Computed values

With DFT (PBEsol), we obtain for LiTaPtHg (space group F-43m) an incompressibility of 172 GPa.
Calculations on 3R-CuInO2 (uniaxial strain ∥ [11-20]: -0.75%) with HSE06 hybrid DFT (remark: without LO-TO splitting) yield a highest Γ-point phonon frequency of 677 cm⁻¹. Measurements on unstrained CuInO2 (3-layer polytype, R-3m) find a highest zone-centre phonon of 678 cm⁻¹ (powder, Raman).
Calculations on cubic NbPtGa (space group No. 216) (uniaxial strain ∥ [001]: +1%) with DFT (PBEsol) yield a calculated energy gap of 0.4 eV.
Calculations on monoclinic Cu2CdSiS2Se2 (space group No. 5) with TPSSh yield a calculated energy gap of 1.5 eV.
With r2SCAN meta-GGA, we obtain for orthorhombic Au3Cu5 (space group No. 65) ((001) plane strained biaxially by +1.2%) a volume of 14 A^3/atom.
Calculations on CdI2-type VI2 (space group P-3m1) (+3% uniaxial strain along [1-100]) with r²SCAN+rVV10 yield a volume of 33 A^3/atom.
Calculations on ZrNi5 (space group Cmmm) (+1.6% uniaxial strain along [010], other dimensions held) with HSE06 hybrid DFT yield a min. optical phonon freq. at Γ (imag. as negative) of 131.1 cm⁻¹.
With r2SCAN meta-GGA, we obtain for trigonal Ti2TaRe3 (space group No. 156) a mass per unit volume of 15.00 g cm⁻³, an average distance from each atom to its closest neighbor of 2.687 Å, a unit cell dimension a of 4.392 Å, a cell parameter along the c axis of 5.536 Å and an average Re-site bond length (first coordination sphere) of 2.793 Å.
With DFT (PBEsol), we obtain for tetragonal BeCu2SiTe4 (space group No. 121) an incompressibility of 62 GPa.
Calculations on rhombohedral ZnSc2O (space group No. 160) with RPA@PBEsol (remark: doubtful: it includes the strain energy of another functional's geometry) yield an E_form of -1.6 eV atom⁻¹.
Calculations on orthorhombic CaYGe2 (space group No. 38) with r2SCAN meta-GGA yield an intrinsic resistivity at 300 K of 50 μΩ cm.
Calculations on orthorhombic CaLaIrZn (space group No. 38) with r²SCAN+SOC yield a volume of 25 A^3/atom.
With r2SCAN meta-GGA, we obtain for hexagonal Ge3C (space group No. 187) an E_form of 0.6 eV atom⁻¹.
With HSE06 hybrid DFT, we obtain for GaIn3N4 (space group Pmn21) a calculated energy gap of 1.2 eV.
Calculations on V5Pt (space group Cmmm) with SevenNet-0 (machine-learned potential) yield an E_form of -0.3 eV atom⁻¹.
Calculations on tetragonal NbPt (space group No. 129) with HSE06 hybrid DFT yield a calculated energy gap of 0.0 eV. In experiments on NbPt (phase not stated), the band gap is 0 eV (a metal, no gap).
Calculations on SiO2 (space group C2221) (+4.5% uniaxial strain along [001]) with DFT (PBEsol) yield a mean high-frequency relative permittivity of 2.183 and a static refractive index n(0) averaged over directions of 1.477. Experimentally, unstrained SiO2 (amorphous) has an electronic permittivity of 2.13 and a refractive index of 1.46 (infrared).
Calculations on orthorhombic Ga3AlAs2Bi2 (space group No. 25) with r2SCAN meta-GGA yield a mass per unit volume of 6.139 g cm⁻³, an average distance from each atom to its closest neighbor of 2.562 Å, a unit cell dimension a of 4.246 Å, a unit-cell edge length b of 4.249 Å, a cell parameter along the c axis of 12.05 Å and a mean Bi-site bond distance (CN = 4) of 2.693 Å.
With DFT (PBEsol), we obtain for rhombohedral Ga7P2As3Sb2 (space group No. 160) a modulus of rigidity (Hill average) of 38.01 GPa, an E_VRH of 95.53 GPa, an elastic modulus C11 of 119.8 GPa, an elastic modulus C12 of 42.20 GPa, an elastic modulus C13 of 32.41 GPa and an elastic modulus C33 of 135.2 GPa.
With r²SCAN+D3(BJ)-ATM, we obtain for rhombohedral AuCN (space group No. 160) a calculated minimum direct band gap of 3.381 eV.
Calculations on tetragonal TaRh2Al (space group No. 123) with OFR2 yield a volume of 14 A^3/atom.
With SOGGA, we obtain for oP10-CrB4 a volume of 7 A^3/atom. In experiments on CrB4 (Immm), the volume is 7.48 Å³/atom (293 K, diffraction).
Calculations on hexagonal BaSrZn4 (space group No. 191) (in the BaSrAu4 lattice) with SCAN yield a density of electronic states g(E) within roughly 0.2 eV on either side of the Fermi level of 0.855 states/eV per atom.
With r²SCAN+SOC, we obtain for monoclinic GeSi3C6 (space group No. 8) a density of electronic states g(E) within roughly 0.2 eV on either side of the Fermi level of 0.140 states/eV per atom.
With r2SCAN meta-GGA, we obtain for orthorhombic AgTlSe (space group No. 62) a volume of 25 A^3/atom. When it is measured, the volume is 25.11 Å³/atom (diffraction).
With GAM, we obtain for trigonal RaInO6I (space group No. 149) a static dielectric constant of 10.
With DFT (PBEsol), we obtain for LaCu2BiO2S2 (space group P4mm) (remark: without LO-TO splitting) a highest Γ-point phonon frequency of 447 cm⁻¹.
With r2SCAN meta-GGA, we obtain for Cu2CdSnS2Se2 (space group C2) an E_form of -0.5 eV atom⁻¹.
With vdW-DF-cx, we obtain for Au2AsPSe8 (space group P1) a calculated energy gap of 0.5 eV.
Calculations on tetragonal BeZn4Te5 (space group No. 119) with DFT (PBEsol) (remark: without LO-TO splitting) yield a highest Γ-point phonon frequency of 457 cm⁻¹.
Calculations on orthorhombic TiSiTaC3 (space group No. 44) with HSE06 hybrid DFT (remark: doubtful: it includes the strain energy of another functional's geometry) yield an E_form of -0.2 eV atom⁻¹.
With DFT (PBEsol), we obtain for monoclinic Sr5MgO6 (space group No. 12) ((100) plane strained biaxially by +1%) a volume of 16 A^3/atom.